## ordered Sc0.75Al0.25N (No. 221), -1.5% [001] uniaxial strain
DFT (PBEsol) results
volume: 10.5 Å³/atom

## ordered BaSe0.25Te0.75 (No. 47), ε_biax = -1.6% in the (001) plane
DFT-LDA results
energy relative to the unstrained cell: 4.866 meV/atom
mean in-plane stress, positive in tension: -1.169 GPa

## YScO4 (Cm), +1% biaxial strain in the (010) plane
r2SCAN+D3(BJ)-ATM results
mean electronic relative permittivity: 4.188
long-wavelength refractive index (mean over directions): 2.046

## Ruddlesden-Popper distrontium titanate, ε_biax = +0.5% in the (110) plane
SCAN+rVV10 results
energy relative to the unstrained cell: 0.457 meV/atom
mean in-plane stress, positive in tension: 1.388 GPa

## Ga1 Hf2 Nb2 (No. 139)
DFT (PBEsol) results
elastic constant C33: 185.6 GPa
elastic constant C44: 58.22 GPa
Drude plasma energy (mean over directions): 5.061 eV
Drude plasma energy (in the basal plane): 5.763 eV
Drude plasma energy (along c): 3.227 eV
resistivity times mean free path, ρλ (mean over directions): 8.912 10⁻¹⁶ Ω m²

## Fe7 Mn1 (No. 229)
r2SCAN meta-GGA results
density: 7.628 g/cm³
mean distance to the nearest neighbour: 2.507 Å
lattice constant a: 5.790 Å
mean distance from the Mn site to its 8 nearest neighbours: 2.507 Å

## As1 Ga3 Sb2 (No. 156), under 2 GPa
HISS+SOC results
volume: 25.6 Å³/atom

## K2InBiI6 (R-3)
PET-MAD-S 1.6+D3(BJ) (machine-learned potential) results
volume: 45.4 Å³/atom

## MgLaPdAg (R3m)
r2SCAN meta-GGA results
volume: 23.0 Å³/atom

## ordered CGe0.5Si3.5 (No. 44)
r2SCAN meta-GGA results
bulk modulus: 120 GPa

## c-titanium(IV) sulfide, ε_biax = -2.25% in the (110) plane
PET-MAD-S 1.6+D3(BJ) (machine-learned potential) results
remark: without LO-TO splitting
highest zone-center phonon: 416 cm-1

## Co10 Nb1 Ti1 (No. 12)
PBEsol+DMFT results
largest lasting moment of a d shell in the paramagnet: 0.590 μB
largest instantaneous moment of a d shell: 1.739 μB
mass enhancement of the quasiparticles: 1.883

## Co3 Fe2 Ge1 (No. 164)
r2SCAN+rVV10 results
magnetic moment: 1.83 μB/atom

## Ag1 Te2 Y1 (No. 160)
r2SCAN meta-GGA results
lowest optical phonon at the zone centre (negative if imaginary): 19.70 cm⁻¹

## cadmium(II) telluride, +1.6% [110] uniaxial strain
HSE06 hybrid DFT results
remark: without LO-TO splitting
highest zone-center phonon: 136 cm-1
experimental value: unstrained CdTe (F-43m): highest zone-centre phonon = 141 cm⁻¹ (Raman scattering)

## cadmium(II) oxide (No. 160)
DFT (PBEsol) results
lowest optical phonon at the zone centre (negative if imaginary): 41.55 cm⁻¹
mean lattice thermal conductivity at 300 K: 11.43 W/(m K)
lattice thermal conductivity across the c axis at 300 K: 11.37 W/(m K)
lattice thermal conductivity along the c axis at 300 K: 11.55 W/(m K)
mean lattice thermal conductivity at 300 K with a single isotope of each element: 11.86 W/(m K)

## NbRu2Al (Fm-3m)
PET-OMat-S (machine-learned potential) results
remark: without LO-TO splitting
highest zone-center phonon: 294 cm-1

## lithium orthothiophosphate (No. 121)
HSE06 hybrid DFT results
volume: 19.5 Å³/atom

## wurtzite-derived zinc silicon nitride, ε_biax = +0.5% in the (001) plane
r2SCAN meta-GGA results
lattice constant a: 5.261 Å
lattice constant b: 6.285 Å
lattice constant c: 5.010 Å
density: 4.871 g/cm³
mean distance to the nearest neighbour: 1.817 Å
shortest distance from Zn to its first shell of neighbours: 2.036 Å
experimental value: ZnSiN2 (Pna21): a = 5.246, b = 6.28, c = 5.022 Å (powder XRD, on the paper's own axes)

## Al2 Li1 (No. 225)
HSE06 hybrid DFT results
density of states within about 0.2 eV of the Fermi level: 0.314 states/eV per atom
mean Fermi velocity: 13.08 10⁵ m/s

## Cu2ZnSiS4 (Pmn21)
r2SCAN meta-GGA results
remark: without LO-TO splitting
highest zone-center phonon: 516 cm-1

## Cd2Sn2AsP2Sb (C2)
PET-OMAD-S (machine-learned potential) results
bulk modulus: 54 GPa

## As2 Rh3 (No. 115)
SCAN results
calculated band gap: 0.00 eV

## Be1 Hg2 Te5 Zn2 (No. 160)
HSE06 hybrid DFT results
calculated band gap: 1.13 eV